| formula | symmetry | system | theory | remark | result | measured |
|---|---|---|---|---|---|---|
| yttrium metaborate | Ibam | +2.4% biaxial strain parallel to (100) | HSE06@PBE | - | calculated minimum vertical band gap 7.174 eV | - |
| titanium nitride | - | -0.8% uniaxial strain parallel to [001] | PBEsol | - | D(E) averaged from about 0.2 eV below to about 0.2 eV above EF 0.400 states/eV per atom; mean Fermi velocity ⟨vF⟩ 7.353 10⁵ m/s; total energy per atom referenced to zero strain 1.239 meV/atom; σ_uniaxial (tensile > 0) -5.208 GPa | - |
| NiSi | Pmmn | - | PBEsol | - | length of lattice vector a 2.966 Å; lattice constant b 3.253 Å; c 4.686 Å; mass per unit volume 6.374 g/cm³; nearest-neighbor distance averaged over all atoms 2.340 Å; shortest Ni–neighbor distance in the first coordination shell 2.340 Å | a = 3.027 Å (powder XRD, on the paper's own axes); NiSi (Pnma): density = 5.927 g/cm³ (X-ray) |
| PtPdSe2S2 | P2_1 | - | HSE06 | - | calculated band-gap energy 1.00 eV | - |
| ordered In0.5Ga0.25Al0.25As | Pmm2 | -0.8% biaxial strain parallel to (100) | PBE+D4 | - | effective mass of electrons 0.03 m0 | - |
| MgFeTe2 | P-4m2 | - | revPBE | not the ground state | DOS at the Fermi level 1.227 states/eV per atom; mean Fermi velocity ⟨vF⟩ 0.515 10⁵ m/s; spin polarisation in the vicinity of the Fermi level -100 %; GH 13.34 GPa; E_Hill 35.83 GPa; elastic constant C11 60.73 GPa | - |
| PbZnS2 | R3m | using the PbCdS2 cell parameters | PBE | - | nearest-neighbor distance averaged over all atoms 2.583 Å; Zn-site bond length averaged over the 4 nearest neighbours 2.513 Å | - |
| ordered AlP0.5As0.5 | P-4m2 | - | rev-vdW-DF2 | - | lowest optical phonon frequency at Γ (imaginary shown as negative) 118.3 cm⁻¹ | - |